Computed values

We ran r2SCAN+rVV10 on BaSb2P [No. 12] and found that its V/N is 31.6 Å³/atom.

When Ca3GeH2 [No. 63] is calculated with r²SCAN, the V/N is 20.4 Å³/atom.

When Sn15SiO32 [No. 69] is calculated with r2SCANh, the V/N is 11.7 Å³/atom.

We ran r²SCAN on TlZnLa [No. 194] and found that its V/N is 26.2 Å³/atom.

When Mn2YGe2 [No. 139] (spin-unpolarized) is calculated with r²SCAN, the V/N is 16.1 Å³/atom.

We ran r²SCAN on Sn3In3La2 [No. 47] and found that its V/N is 27.4 Å³/atom.

When CaB4O6F2 [P-1] is calculated with r²SCAN, the V/N is 11.8 Å³/atom.

When Th2HTe3 [No. 72] is calculated with r²SCAN, the V/N is 28.7 Å³/atom.

We ran r²SCAN on Sr5B4TeO14 [No. 128] and found that its V/N is 12.6 Å³/atom. Experiment gives it a volume of 12.52 Å³/atom (293 K, diffraction).

When beta′-As2Te3 [No. 11] is calculated with r2SCAN+rVV10, the V/N is 28.6 Å³/atom. As measured, As2Te3 (C2/m) has a volume of 28.47 Å³/atom (diffraction).

We ran r²SCAN on SnNi2U2 [No. 127] and found that its V/N is 19.7 Å³/atom.

We ran r²SCAN on SmInS3 [Pmc21] and found that its V/N is 23.3 Å³/atom.

We ran r²SCAN on Cd3AuSr4 [No. 25] and found that its V/N is 33.9 Å³/atom.

When Ti2PdCu2 [Immm] is calculated with r²SCAN, the V/N is 14.1 Å³/atom.

We ran r²SCAN on Pd2Li2H [No. 123] and found that its V/N is 11.5 Å³/atom.

When PtCuTe4 [No. 10] is calculated with r2SCAN+rVV10, the V/N is 24.3 Å³/atom.

We ran r2SCAN+rVV10 on Zn2PdTi3 [No. 99] and found that its V/N is 15.3 Å³/atom.

When Ni4Mg2C [No. 141] is calculated with r²SCAN, the V/N is 11.6 Å³/atom.

When TlSe-type InGaTe2 [I4/mcm] is calculated with r²SCAN, the V/N is 30.9 Å³/atom.

We ran r2SCAN+rVV10 on LiTaO2 [P63/mmc] and found that its V/N is 9.4 Å³/atom.

We ran r²SCAN on IrLa2Ge2 [No. 12] and found that its V/N is 24.3 Å³/atom.

We ran r²SCAN on GaSiO3 [No. 88] and found that its V/N is 15.8 Å³/atom.

When BiRhHf [No. 216] is calculated with r²SCAN, the V/N is 21.6 Å³/atom.

When Nb5Si3 [No. 140] is calculated with r²SCAN, the V/N is 16.1 Å³/atom. Experiment gives it a volume of 16.03 Å³/atom (diffraction).